Calculated properties

With GGA-PBEsol, we obtain for Pb2CdSeO6 in Fm-3m, No. 225 (remark: without LO-TO splitting) a highest zone-center phonon of 710 cm⁻¹.

Calculations on PdNiIn4 in P4/mmm with GGA-PBEsol (remark: without LO-TO splitting) yield a highest zone-center phonon of 187 cm⁻¹.

With rVV10, we obtain for C7H6N4S in P-1, No. 2 (P = 1.5 GPa) (remark: without LO-TO splitting) a highest zone-center phonon of 3064 cm⁻¹.

Calculations on Ca2MgAg4Zn3 in P-4m2, No. 115 with HSE06 hybrid DFT (remark: without LO-TO splitting) yield a highest zone-center phonon of 214 cm⁻¹.

With MACE-MPA-0+D3(BJ) (machine-learned potential), we obtain for IrSeSO8 in Cm, No. 8 (remark: without LO-TO splitting) a highest zone-center phonon of 1229 cm⁻¹.

Calculations on rutile MgF2 in P42/mnm (-2% biaxial strain in the (001) plane) with r2SCAN meta-GGA (remark: without LO-TO splitting) yield a highest zone-center phonon of 556 cm⁻¹. As measured, unstrained MgF2 (P42/mnm) has a highest zone-centre phonon of 515 cm⁻¹ (polarized Raman scattering at room temperature).

Calculations on Al2TeS in P4/mmm with GGA-PBEsol (remark: without LO-TO splitting) yield a highest zone-center phonon of 292 cm⁻¹.

With r2SCAN+D3(BJ), we obtain for C2H4N2S2 in P21/c, No. 14 (P = 4 GPa) (remark: without LO-TO splitting) a highest zone-center phonon of 3149 cm⁻¹.